{"compound": "layered lithium cobaltate", "method": "r2SCANh", "magnetic moment per atom [Bohr magnetons per atom]": 0.00}
{"compound": "BiS₃Sb", "space_group": "Pnma, #62", "method": "PBEsol, with HSE06's band energies", "acoustic-phonon resistivity share ρ_ac/ρ for electrons (nearest 5%) [%]": 5, "electron momentum scattering time [fs]": 20, "mobility of electrons along the most favourable axis, calculated with full matrix elements [cm²/Vs]": 89, "n-type Seebeck coefficient magnitude predicted by that model for 10¹⁸ carriers/cm³ [μV K⁻¹]": 380, "HSE06 electron DOS effective mass [m₀]": 0.51, "electron weighted mobility μ_w (mobility × DOS mass^(3/2)) [cm²/Vs]": 25}
{"compound": "GaRh₃S₆", "space_group": "P2₁, #4", "method": "DFT-HSE06", "atomic volume [Å3/atom]": 15.9}
{"compound": "K₂LiO₄V", "space_group": "P2₁, #4", "measured": "K2LiO4V (C2/m): volume = 15.24 Å³/atom (diffraction)", "method": "DFT-r2SCAN", "atomic volume [Å3/atom]": 15.5}
{"compound": "AsSeSi₂Zr₂", "space_group": "P4mm, #99", "method": "DFT-r2SCAN", "atomic volume [Å3/atom]": 18.3}
{"compound": "AlC₃NSi₃", "space_group": "P3m1, #156", "method": "r2SCAN with the gap of HSE06, with independent particles", "highest principal refractive index n_max (λ → ∞)": 2.41, "single-oscillator energy E_0 [eV]": 8.5}
{"compound": "Ag₂Au₂Se₄Si", "space_group": "C2, #5", "system": "temperature: 900, bands: hse06, carriers: holes, doping: 19", "method": "AMSET without the carriers' screening of phonons (r2SCAN's bands fitted to HSE06's, with spin-orbit coupling)", "p-type Seebeck coefficient S (10¹⁹ cm⁻³, 900 K, AMSET) [μV K⁻¹]": 372, "maximum p-type power factor at 900 K from AMSET [μW/(cm K²)]": 6.9, "maximum p-type power factor along the best axis at 900 K from AMSET [μW/(cm K²)]": 13.0, "best-to-worst-axis S²σ ratio at 900 K from AMSET, at the hole concentration that maximises the best-axis S²σ": 6.0, "ZT_max (p-type, T = 900 K, κ_ph assumed)": 0.49}
{"compound": "B₄NbSc", "space_group": "P6/mmm, #191", "method": "DFT-r2SCAN", "mass density [g cm⁻³]": 5.26, "energy above the lowest-energy combination of other phases [meV/atom]": 28, "atomisation energy per atom [eV/atom]": 6.79, "D(E_F) [per eV per atom]": 0.15}
{"compound": "AgB₃Mg₂", "space_group": "P3̄m1, #164", "system": "(0001) face", "method": "DFT-r2SCAN", "surface energy γ [J m-2]": 0.91}
{"compound": "TiW₃", "space_group": "Fm3̄m, #225", "method": "DFT-r2SCAN", "spectral width of the hyperbolic region [eV]": 0.00, "metric chroma (C*)": 3, "color coordinate L*": 78, "a* value": -1, "b* component in CIE L*a*b* color space": 2, "smallest eigenvalue of the plasma frequency tensor [eV]": 7.42}
{"compound": "GeMg", "space_group": "P4/mmm, #123", "system": "(100) face", "method": "DFT-r2SCAN", "surface energy γ [J m-2]": 0.43}
{"compound": "Ga₂O₅Pb", "space_group": "C2/c, #15", "system": "wavelength: 355, thickness: 2000, diameter: 80, bias: 5, gap: HSE06, bands: semilocal, shift: 0.54", "method": "AMSET (on r2SCAN's bands)", "remark": "with an input set by hand", "photodiode electron mobility μ_n [cm²/Vs]": 292.4, "μ_p in the photodiode [cm²/Vs]": 2.9}
{"compound": "CaLa₂Te₄", "space_group": "I4̄2d, #122", "method": "strained cells' levels (r2SCAN, without spin-orbit coupling)", "hole deformation potential [eV]": 2.0}
{"compound": "Na4GaVO4", "space_group": "R-3m", "method": "r2SCAN, from the optical spectrum", "Drude plasma frequency [eV]": 3.11}
{"compound": "ZrNb2C3", "space_group": "P63/mmc", "method": "isotropic Eliashberg theory in r2SCAN", "isotropic Eliashberg T_c [K]": 5.4}
{"compound": "NO₄Sc₅", "space_group": "I4/m, #87", "method": "DFT-r2SCAN", "magnetic moment per atom [Bohr magnetons per atom]": 0.00}
{"compound": "double perovskite tricalcium tungstate", "method": "DFT-HSE06", "calculated smallest valence-to-conduction band separation at the same k-point [eV]": 4.98, "mass density [g cm⁻³]": 5.17, "energy above the lowest-energy combination of other phases [meV/atom]": 21}
{"compound": "CdOZr₃", "space_group": "Pm3̄m, #221", "system": "(111) face", "method": "DFT-r2SCAN", "E_vac − E_F [eV]": 4.15}
{"compound": "VO(AsO₄) (vanadyl arsenate)", "space_group": "C2, #5", "method": "DFT-r2SCAN", "calculated band gap [eV]": 2.46}
{"compound": "InSSb", "space_group": "C2/m, #12", "method": "strained cells' stresses (r2SCAN+rVV10)", "longitudinal elastic constant c_l (input to AMSET) [GPa]": 35}
{"compound": "LiMgN₄WY", "space_group": "P2₁/c, #14", "method": "r2SCAN, of the electrons alone, at long wavelengths", "linear birefringence": 0.090, "index of refraction (n)": 2.282}
{"compound": "Ca₂Y", "space_group": "P3̄m1, #164", "method": "DFT-r2SCAN", "mass density [g cm⁻³]": 2.38, "energy above the lowest-energy combination of other phases [meV/atom]": 93, "atomisation energy per atom [eV/atom]": 2.67, "D(E_F) [per eV per atom]": 1.30}
{"compound": "Bi2Hg4TaO4F4", "space_group": "P-1", "system": "wavelength: 633, thickness: 10", "method": "r2SCAN+rVV10", "smallest eigenvalue of the plasma frequency tensor [eV]": 0.02, "ratio of the second-largest to the largest principal plasma energy": 0.99, "photon-energy span of the optically clear window above the lowest-lying plasmon mode [eV]": 0.00, "reflectivity R(λ = 633 nm) [%]": 46, "localised surface plasmon Q factor (−ε_1/ε_2) for 633 nm light": 1.06, "color coordinate L*": 71}
{"compound": "GeN₄SnZn₂", "space_group": "Pmn2₁, #31", "method": "r2SCANh", "calculated band gap [eV]": 1.80}
{"compound": "PbTe (lead(II) telluride)", "space_group": "P6₃/mmc, #194", "system": "temperature: 300, bands: hse06, carriers: holes, doping: 19", "method": "strained cells' levels (r2SCAN, without spin-orbit coupling)", "hole deformation potential [eV]": 3.8}
{"compound": "GaN₆P₃", "space_group": "P1̄, #2", "method": "DFT-r2SCAN", "atomic volume [Å3/atom]": 10.8}
{"compound": "6H-SiC", "space_group": "P63mc", "measured": "size of the birefringence = 0.043 (6-layer polytype, at 589 nm, Thibault's sodium-light value), refractive index = 2.6 (6H, visible range)", "method": "HSE06, on the structure from r2SCAN, of the electrons alone, at long wavelengths", "Δn (HSE06)": 0.033, "n_HSE06": 2.540}
{"compound": "GeO₈Zr₃", "space_group": "I4̄2m, #121", "method": "DFT-r2SCAN", "bulk modulus B_0 [GPa]": 219}
{"compound": "FeKO₄Si", "space_group": "P2₁, #4", "method": "r2SCAN+U+rVV10", "magnetic moment per atom [Bohr magnetons per atom]": 0.00}
{"compound": "MgPtSc", "space_group": "Cmcm, #63", "method": "DFT-r2SCAN", "magnetic moment per atom [Bohr magnetons per atom]": 0.00}
{"compound": "N₁₆W₄Y₇Zr", "space_group": "P1̄, #2", "method": "r2SCAN, quasi-harmonic to first order", "average linear CTE at 300 K (r2SCAN) [10⁻⁶/K]": 5.9, "linear thermal expansivity α averaged from 300 K to 1000 K using the r2SCAN meta-GGA [10⁻⁶/K]": 6.9, "Grüneisen γ (300 K, r²SCAN)": 1.15, "constant-volume thermal pressure coefficient at 300 K from the r2SCAN functional [MPa/K]": 2.36}
{"compound": "As₄BrPr₃Sr₂", "space_group": "R3̄m, #166", "method": "r2SCAN+rVV10", "bulk modulus B_0 [GPa]": 53}